r²SCAN run on Ta3In3Al2 (P-62m, #189) finished: theoretical energy gap = 0.00 eV
r²SCAN run on ZnSb2 (Pna21) finished: lowest Γ-point phonon frequency excluding acoustic modes (imaginary reported as negative) = 40.49 cm⁻¹
WC run on MnPt2Ga (Fm-3m, #225) finished: near-Fermi-level density of states (DOS, window half-width ≈ 0.2 eV) = 0.520 states/eV per atom, average Fermi velocity = 6.103 10⁵ m/s, spin polarisation near the Fermi level = -17.40 %, largest atomic spin magnetic moment = 3.676 μB
WC run on vacancy-ordered double perovskite cesium hexachlorostannate(IV) (Fm-3m, #225) finished: atomic volume = 31.2 Å³/atom [observed: volume = 30.97 Å³/atom (diffraction)]
GGA-PBEsol run on C15 ZrNi2 (remark: doubtful: two programs disagree under PBEsol) finished: directionally averaged resistivity–mean free path product = 9.139 10⁻¹⁶ Ω m²
SevenNet-0 (machine-learned potential) run on ZrRuCoSi2 (I-4m2) finished: formation energy = -0.80 eV per atom
GGA-PBEsol run on In4PAs2Sb (R3m) finished: atomic volume = 29.1 Å³/atom
vdW-DF2 run on Mg3ZnO4 (Pmmm, #47), -2.4% (001) biaxial strain finished: atomic volume = 9.9 Å³/atom
LDA run on Mg3Zr2TiN6 (C2/m, #12) finished: theoretical energy gap = 0.69 eV
GGA-PBEsol run on Ni2Si3 (P6_3/mmc, #194) (remark: without LO-TO splitting) finished: highest optical phonon frequency at Γ = 380 cm⁻¹
GGA-PBEsol run on LaBiO2Se (P2_1/m, #11), uniaxially strained by +1.5% along [001] finished: static dielectric constant ε0 = 30.4
r²SCAN run on Ga2BiSbO8 (Immm, #71) finished: theoretical Eg^dir = 0.574 eV
r2SCAN+D3(BJ)-ATM run on cesium hexafluorohafnate (Cs2HfF6) (P-3m1, #164) finished: formation energy = -3.75 eV per atom
HSE12s run on AgRhTe2 (R-3m, #166) (remark: doubtful) finished: theoretical Eg^dir = 1.485 eV
rVV10 run on Rh3P3I5Cl (P31m, #157) finished: atomic volume = 25.7 Å³/atom
PET-OMAD-S (machine-learned potential) run on In2GaAlSb4 (P3m1) finished: formation energy = -0.08 eV per atom
GGA-PBEsol run on RaSrMgMoO6 (F-43m, #216) (remark: doubtful) finished: orientationally averaged effective hole mass (harmonic average) = 1.637 m_0
mBEEF run on Ca7Be (P-6m2, #187) finished: near-Fermi-level density of states (DOS, window half-width ≈ 0.4 eV) = 1.103 states/eV per atom
LAK run on LiHfIrGe (F-43m, #216) (remark: doubtful: it includes the strain energy of another functional's geometry) finished: formation energy = -0.82 eV per atom
r²SCAN run on SnSi3 (Cm, #8), lattice fixed to that of GeSi3 finished: theoretical Eg^dir = 0.530 eV
GGA-PBEsol run on MgHgTe2 (Pmn2_1, #31) finished: S-wave velocity of the polycrystalline material = 1.425 km/s, elastic-constant Debye temperature TD = 151.4 K
LDA run on CaSn2S3 (I4/mmm, #139) finished: atomic volume = 22.7 Å³/atom
PBEsol+D3(BJ) run on BaSrAsBr (R3m, #160) finished: atomic volume = 32.7 Å³/atom
r²SCAN run on gallium monoxide (GaO) (Imm2, #44) finished: static dielectric constant ε0 = 7.6
SevenNet-0 (machine-learned potential) run on MgHfAu2 (Fm-3m) finished: lowest Γ-point phonon frequency excluding acoustic modes (imaginary reported as negative) = 54.95 cm⁻¹
r2SCAN+rVV10 run on Mg2CoCu3 (R-3m) finished: theoretical energy gap = 0.00 eV
SevenNet-l3i5 (machine-learned potential) run on CdPtH6 (R-3, #148), lattice fixed to that of PdPtH6 finished: lowest Γ-point phonon frequency excluding acoustic modes (imaginary reported as negative) = 51.46 cm⁻¹
AM05 run on BaSr2Tl3S3Cl3 (Cm, #8), +2% equibiaxial strain in (001), other strain components zero finished: theoretical Eg^dir = 2.558 eV
MS1 run on CSi9 (I-4, #82) finished: atomic volume = 17.7 Å³/atom
GGA-PBEsol run on GaAlSb2 (Pmn2_1, #31) finished: atomic volume = 28.8 Å³/atom
GGA-PBEsol run on BSi2P (I-42d, #122), pressurized to 4 GPa finished: lowest Γ-point phonon frequency excluding acoustic modes (imaginary reported as negative) = 189.6 cm⁻¹, directionally averaged lattice thermal conductivity κL at 300 K = 150.6 W/(m K), lattice thermal conductivity perpendicular to the c axis at 300 K = 151.1 W/(m K), c-axis lattice thermal conductivity at 300 K = 149.6 W/(m K), directionally averaged lattice thermal conductivity at 300 K without isotope scattering = 162.3 W/(m K)
r2SCAN+rVV10 run on Sn3GeS6Se2 (P3m1) finished: orientationally averaged effective hole mass (harmonic average) = 0.524 m_0